## In3Ga5As8 (space group No. 38)
r2SCAN results
remark: doubtful: it includes the strain energy of another functional's geometry
heat of formation: -0.4 eV atom⁻¹

## Zn2SSe (space group No. 186)
LDA results
remark: doubtful: it includes the strain energy of another functional's geometry
heat of formation: -0.8 eV atom⁻¹

## SnTe (space group No. 166), nanosheet, 3-layer stack
rev-vdW-DF2 results
cleavage energy: 0.3 J/m²

## rhombohedral double perovskite Ba2BiTaO6
PBE results
calculated widest DOS gap near the Fermi level E_F: 2.583 eV
calculated highest occupied to lowest unoccupied eigenvalue gap: 2.583 eV
measured: Ba2BiTaO6 (R-3): band gap 3.2 eV (film, 40 nm, optical absorption)

## rhombohedral LaAlO3 (space group No. 167)
PBEsol results
unit cell dimension a: 5.353 Å
lattice constant c: 13.04 Å
density: 6.583 g/cm^3
mean nearest-neighbor separation: 2.016 Å
average distance d_avg from La to the 12 nearest atoms: 2.675 Å
measured: a = 3.788 Å (pseudocubic, single crystal, pseudocubic cell), density 6.51 g/cm³ (pseudocubic perovskite, single crystal, 298 K)

## MgSnAs2 (space group No. 160), (11-20) slab, film thickness 4.3 Å
revPBE results
remark: doubtful: it includes the strain energy of another functional's geometry
surface energy: 0.3 J/m²

## CoCuGaAs (space group No. 31), (010) slab, film thickness 5.8 Å
r2SCAN results
electron work function: 4.6 eV

## VNiSi (space group No. 216), neutral vanadium-site vacancy (v_V), 24-site supercell
WC results
density of states within about 0.4 eV of the Fermi energy: 0.642 states/eV per atom
spin polarisation of the electronic states near the Fermi level: 45.27 %
net spin magnetisation per cell: 2.477 μ_B
largest on-site spin moment: 0.331 μ_B

## Ge2SSe, Al substituting for Ge (next to 2 S and 1 Se) in a sheet, 25% Al
PBE results
remark: doubtful: the moment doesn't fit the electron count, so bands are partly filled on this k-mesh
net spin magnetisation per cell: 0.880 μ_B
largest on-site spin moment: 0.196 μ_B

## Sc2InAl3S3Te6, nanosheet
PBE results
mean nearest-neighbor separation: 2.685 Å
z_max − z_min of the atomic positions: 6.782 Å
unit cell dimension a: 6.698 Å
average distance d_avg from In to the 6 nearest atoms: 3.035 Å
average distance d_avg from Sc to the 6 nearest atoms: 2.895 Å

## MoSiC2 (space group No. 186), (11-20) slab, film thickness 7.8 Å
PBE results
surface energy: 1.8 J/m²

## C54 TiSi2, (001) slab, film thickness 4.3 Å
PBE results
density of states within about 0.2 eV of the Fermi energy: 0.780 states/eV per atom